WC predicts that the (010) surface of CdZn4S2Te3 (Cm) (6.2 Å film) (remark: doubtful: it includes the strain energy of another functional's geometry) has a surface energy of 0.4 J/m².

HSE predicts that a (112̄0)-oriented rhombohedral Cd₅SSe₃Te surface (#160) (thickness t = 6.5 Å) has a calculated band gap of 2.3 eV.

r²SCAN predicts that a (112̄0)-oriented rhombohedral Pt-Pd-Ni compound PtPdNi₂ surface (#166) (thickness t = 6.6 Å) has a work function of 4.7 eV.

rVV10 gives a neutral Ga-on-Pt antisite in Pt3GaO8 (R-3m) (24-atom cell) a density of states within about 0.4 eV of the Fermi level of 0.698 states/eV per atom.

GGA-PBEsol gives orthorhombic cesium rubidium sulfide (CsRbS₂) (#44) a mean electronic relative permittivity of 3.094 and a long-wavelength refractive index (mean over directions) of 1.759.

GGA-PBEsol predicts that a (010)-oriented monoclinic W-Co-Ni compound W₂CoNi surface (#12) (thickness t = 8.3 Å) has a mean distance to the nearest neighbour of 2.483 Å, a distance between the film's outermost nuclei of 6.688 Å and a shortest distance between two atoms of 2.428 Å.

GGA-PBEsol predicts that a (001)-oriented monoclinic Ni-Au compound NiAu₂ surface (#12) (thickness t = 20.1 Å) has a density of states within about 0.2 eV of the Fermi level of 0.875 states/eV per atom, a spin polarisation near the Fermi level of -42.87 % and a largest spin moment on one atom of 0.350 μB.

r²SCAN gives tetragonal Cu-Co-Al compound CuCo₃Al₂ (#123) a density of states within about 0.4 eV of the Fermi level of 0.713 states/eV per atom, a spin polarisation near the Fermi level of -59.36 % and a largest spin moment on one atom of 1.164 μB.

r²SCAN gives cubic Zr-Ir compound ZrIr₂ (#227) a volume of 17 Å³ per atom. When it is measured, the volume is 16.61 Å³/atom (diffraction).

HSE predicts that monoclinic Ti₄Si₂CdSb₅ (#8) (well-separated dopants) has a density of states within about 0.4 eV of the Fermi level of 0.423 states/eV per atom.

r²SCAN+D3(BJ) gives Ge substituting for P in AgPS4 (P-1) (1 in 6) a lattice constant a of 5.767 Å, a lattice constant b of 6.917 Å, a lattice constant c of 7.841 Å, a mean distance from the doped site to its 4 nearest neighbours of 2.208 Å and a change in volume per atom of -0.032 %.

HSE gives a Nb-for-W substitution in monoclinic chromium tungsten nitride (CrWN₂) (#8) (1 in every 8 substituted) (remark: doubtful: it includes the strain energy of another functional's geometry) a substitution energy of -2.6 eV.

r²SCAN+rVV10 predicts that a (110)-oriented tetragonal Ni-Cu compound Ni₃Cu surface (#123) (thickness t = 5.2 Å) has a work function of 5.0 eV.

r²SCAN predicts that a Cl-for-Se substitution (site 2 of 2) in monoclinic Pb₆SSe₃Te₂ (#12) (with 16.7% chlorine) has a calculated widest gap near the Fermi level of 0.726 eV and a calculated gap between filled and empty levels of 0.000 eV.

r²SCAN gives tetragonal scandium palladium sulfide (ScPd₅S) (#123) a density of states within about 0.4 eV of the Fermi level of 0.403 states/eV per atom.

HSE predicts that a Br-for-I substitution (site 2 of 2) in monoclinic gallium iodide (GaI₂) (#5) (1 in every 16 substituted) (remark: doubtful) has a lattice constant a of 11.04 Å, a lattice constant b of 8.646 Å and a lattice constant c of 7.323 Å.